{"formula": "Cs3CrF7", "sg": "P4/mbm", "xc": "PBE+U", "volume [Å³/atom]": 21.3, "experimental value": "volume = 19.99 Å³/atom (diffraction)"}
{"formula": "rutile niobium dioxide", "sg": "P4_2/mnm", "xc": "r2SCAN meta-GGA", "volume [Å³/atom]": 11.8, "experimental value": "NbO2 (I41/a): volume = 11.72 Å³/atom (diffraction)"}
{"formula": "CoAgSn2", "sg": "Pmn21", "xc": "DFT (PBEsol)", "volume [Å³/atom]": 18.8}
{"formula": "ordered Zr0.25Ti0.75Si0.75Ge0.25", "sg": "Pm", "case": "-1.5% biaxial strain parallel to (010)", "xc": "PET-OMAD-S (machine-learned potential)", "volume [Å³/atom]": 15.2}
{"formula": "rutile-type vanadium(II) fluoride", "xc": "PBE+U", "volume [Å³/atom]": 13.3, "experimental value": "volume = 12.44 Å³/atom (diffraction)"}
{"formula": "CoPdSi2", "sg": "P2_1", "case": "-1.6% biaxial strain parallel to (001)", "xc": "DFT (PBE)", "volume [Å³/atom]": 12.5}
{"formula": "Au", "sg": "Fm-3m", "xc": "LAK", "volume [Å³/atom]": 19.3, "experimental value": "volume = 16.96 Å³/atom (diffraction)"}
{"formula": "LuGaYN3", "sg": "Imm2", "case": "at 3 GPa", "xc": "PET-OMat-S (machine-learned potential)", "volume [Å³/atom]": 12.6}
{"formula": "ordered Sn0.25Ge0.75S0.25Se0.75", "sg": "Pm", "xc": "DFT-LDA", "volume [Å³/atom]": 22.1}
{"formula": "Sr2ScNbO6", "sg": "Pmm2", "xc": "DFT (PBEsol)", "volume [Å³/atom]": 13.2}
{"formula": "AgS3", "sg": "Im-3m", "xc": "DFT (PBE)", "volume [Å³/atom]": 17.6}
{"formula": "Fe3Co", "sg": "Cmmm", "xc": "MACE-MPA-0 (machine-learned potential)", "volume [Å³/atom]": 11.7}